SrLaIr (P3m1) by SOGGA → atomic volume 34.0 A^3/atom
AlB2-type ZrB2 (P6/mmm) by PET-OMat-S (machine-learned potential) → formation energy -0.99 eV per atom [experiment: formation enthalpy = -322.6 kJ/mol, or -1.115 eV/atom (C32, 298 K)]
Ca4Cu4SbAs3 (I4mm), at 5 gigapascals by r2SCAN+D4 → density of states within about 0.4 eV of the Fermi energy 0.093 states/eV per atom
HfZrPb (P4/nmm) by MACE-MPA-0 (machine-learned potential) → K0 100 GPa
Ta8Ag (I4/mmm) by optPBE-vdW → calculated bandgap 0.00 eV
Sr2IrPtN2 (Pmmm) by GGA-PBEsol → calculated bandgap 0.00 eV
HgCdSeTe (I2_12_12_1) by r²SCAN → modulus of rigidity (Hill average) 14.03 GPa, VRH Young's modulus 38.11 GPa, polycrystalline Poisson's ratio ν (Hill average) 0.358, longitudinal acoustic velocity (polycrystalline average) 3.082 km/s, transverse sound velocity vt of the polycrystalline aggregate 1.449 km/s, Debye temperature ΘD from the average sound velocity 152.5 K
NaInS2 (I-42d) by GGA-PBEsol → atomic volume 26.2 A^3/atom [experiment: NaInS2 (R-3m): volume = 20.76 Å³/atom (diffraction)]